{"formula": "trigonal ordered Sr0.5Ca0.5ZnGa", "sg": "P-3m1, no. 164", "case": "no spin", "xc": "r²SCAN", "D_calc [g cm⁻³]": 4.87, "atomisation energy per atom [eV atom⁻¹]": 2.54, "DOS at the Fermi level [per eV per atom]": 0.294}
{"formula": "BaCaZr2O6", "sg": "Pmc21", "xc": "r²SCAN", "atomic volume [A^3/atom]": 14.0}
{"formula": "monoclinic LiCoF4", "sg": "P2_1/c, no. 14", "xc": "r²SCAN", "maximum spin polarization of the current over all directions [%]": 0.0, "max. AM spin splitting [eV]": 0.00, "average AM spin splitting [eV]": 0.000, "E(lowest non-altermagnetic order) − E(lowest altermagnetic order) [meV per magnetic atom]": -0.5}
{"formula": "orthorhombic LaMn2B6", "sg": "Immm, no. 71", "xc": "r²SCAN", "ΔEf [eV atom⁻¹]": -0.52}
{"formula": "orthorhombic SrHgHf2O6", "sg": "Imm2, no. 44", "xc": "HSE", "computed E_gap [eV]": 3.03}
{"formula": "monoclinic Ca2Al2(B2O5)(BO3)2", "sg": "C2/c, no. 15", "xc": "r²SCAN", "ε_elec from r2SCAN": 3.02}
{"formula": "orthorhombic BaP2N4", "sg": "Ima2, no. 46", "xc": "r²SCAN", "elastic shear modulus [GPa]": 68, "Young modulus [GPa]": 173}
{"formula": "orthorhombic Ti2VSi6", "sg": "C222, no. 21", "xc": "GGA-PBE", "ΔEf [eV atom⁻¹]": -0.53}
{"formula": "Mg3Au", "sg": "Pm-3m", "xc": "GGA-PBEsol", "atomic volume [A^3/atom]": 18.8, "lab value": "Mg3Au (P-3c1): volume 19.73 Å³/atom (diffraction)"}
{"formula": "monoclinic LiFe3O5", "sg": "P2_1, no. 4", "xc": "r²SCAN", "max. atomic moment [μ_B]": 3.49, "spontaneous magnetization [T]": 0.00, "FM stabilisation energy against the most favourable competing order [meV per magnetic atom]": -421}
{"formula": "rhombohedral ordered Ba2SbI0.5Br0.5", "sg": "R-3m, no. 166", "xc": "r2SCAN+rVV10", "atomic volume [A^3/atom]": 43.3}
{"formula": "Cs2Ru4As3Se", "sg": "Amm2", "xc": "the learned potential PET-MAD, at its own relaxed structure and not DFT's", "MLIP-relaxed volume [A^3/atom]": 24.40, "formation energy ΔEf with structures relaxed and evaluated by a machine-learned interatomic potential [eV atom⁻¹]": -0.534, "machine-learned force field energy above the hull of competing phases at MLFF-optimised geometries [meV per atom]": 51}